Calculated properties

At the r2SCAN level, LiNi2Si (Fm-3m) shows a formation enthalpy of -0.5 eV atom⁻¹.
According to r2SCAN, TaBO4 (I41/amd) has a formation enthalpy of -2.9 eV atom⁻¹.
According to r2SCAN+rVV10, hP12-WB2 (P63/mmc) has a formation enthalpy of -0.3 eV atom⁻¹.
According to r2SCAN, Ga3Co (P42/mnm, tetragonal) (without spin polarization) has a formation enthalpy of -0.2 eV atom⁻¹. Experimentally, Ga3Co (P42/mnm) has a formation enthalpy of -117.6 kJ/mol (powder, 298 K, direct synthesis calorimetry).
At the r2SCAN level, AlAuSc (P-62c, hexagonal) shows a formation enthalpy of -0.8 eV atom⁻¹.
According to r2SCAN+rVV10, In3Sc (I4/mmm, tetragonal) has a formation enthalpy of -0.4 eV atom⁻¹.
At the r2SCAN level, Cu26Sb (Fm-3m, cubic) shows a formation enthalpy of 0.0 eV atom⁻¹.
According to r2SCAN+rVV10, CuSr2O2Br (R-3m, rhombohedral) has a formation enthalpy of -2.3 eV atom⁻¹.